Calculated properties

| Crystal | Space group | System | Method | Computed lowest direct band-gap energy E_dir [eV] | experimental value |
|---|---|---|---|---|---|
| tetragonal InSb(100) slab | P42/mnm, no. 136 | 11.9 Å thick | hybrid DFT (HSE06) | 1.030 | bulk InSb (F-43m): band gap = 0.16 eV |